Task: estimate the SevenNet-l3i5 (machine-learned potential) result for orthorhombic Ta4C3Si (Pmm2, #25) (remark: doubtful: it relaxed to a cell whose proportions differ from the given one's by over 8%).
Answer: lowest q = 0 optical phonon frequency ν_opt (minus sign if imaginary) 33.91 1/cm

Task: estimate the PET-OMAD-S (machine-learned potential) result for TiV2SiC4 (P3m1).
Answer: second-order elastic constant C44 49.36 GPa, Poisson's ratio (Hill) 0.345, polycrystalline longitudinal elastic wave velocity vl 8.313 km s⁻¹, polycrystalline transverse sound velocity 4.042 km s⁻¹ and ΘD (elastic) 600.6 K

Task: estimate the GFN1-xTB (tight binding) result for monoclinic ordered Sn0.25Si0.25Ge0.5 (Pm, #6) (remark: without LO-TO splitting).
Answer: maximum zone-center phonon frequency (no LO-TO splitting) 369 1/cm

Q: What does DFT (PBEsol) give for BaCaMg2In2 (P-3m1)?
A: The formation enthalpy is -0.34 eV/atom.

Q: What does PET-OMAD-S (machine-learned potential) give for Cu2GaAlO4 (P-3m1) (at 12 GPa)?
A: The Tr(κL)/3 at room temperature is 32.09 W/m-K, the κ_lat ⊥ c at room temperature is 35.46 W/m-K, the c-axis phonon thermal conductivity κph at room temperature is 25.34 W/m-K and the mean κ_lat of the monoisotopic crystal at room temperature is 32.56 W/m-K.

Task: estimate the hybrid DFT (HSE06) result for Ga (Cmcm) (at 3 GPa) (remark: doubtful: it relaxed to a cell whose proportions differ from the given one's by over 8%).
Answer: atomic volume 17.7 Å³ per atom
In experiments on Ga (Cmcm) at ambient pressure, the volume is 18.68 Å³/atom (257 K, diffraction).

Task: estimate the HISS result for MnRu2Sb (Fm-3m).
Answer: computed band gap 0.00 eV

Q: What does hybrid DFT (HSE06) give for tetragonal MnAg2AuS4 (I-42m, #121) ((001) in-plane biaxial strain of +1%)?
A: The computed band gap is 0.00 eV.

Task: estimate the DFT (r2SCAN) result for orthorhombic AlNbO4 (Pnc2, #30) ([100] axis strained uniaxially by +2.4%).
Answer: lowest q = 0 optical phonon frequency ν_opt (minus sign if imaginary) 148.7 1/cm

Q: What does DFT (r2SCAN) give for cubic LaNbO4 (F-43m, #216)?
A: The εs is 4.9.
In experiments on LaNbO4 (C2/c), the static permittivity is 19.3 (microwave dielectric ceramic).

Q: What does r2SCAN+rVV10 give for Cs2CrF5 (P4/mmm)?
A: The atomic volume is 20.9 Å³ per atom.

Q: What does rVV10 give for monoclinic Hf2SnS4Se2 (Cm, #8)?
A: The formation enthalpy is -1.13 eV/atom.

Q: What does hybrid DFT (HSE06) give for Ag2Na3H5 (C2/m)?
A: The lowest q = 0 optical phonon frequency ν_opt (minus sign if imaginary) is -475.3 1/cm.

Task: estimate the DFT (r2SCAN) result for rhombohedral SrIn2PbCl6 (R3, #146).
Answer: effective mass of electrons 1.17 m₀

Task: estimate the DFT (PBEsol) result for orthorhombic ordered Sr2Sb0.25As0.75 (Amm2, #38).
Answer: formation enthalpy -0.88 eV/atom

Task: estimate the MACE-MPA-0 (machine-learned potential) result for monoclinic La3YO8 (Cm, #8).
Answer: polycrystalline transverse sound velocity 2.808 km s⁻¹ and ΘD (elastic) 378.5 K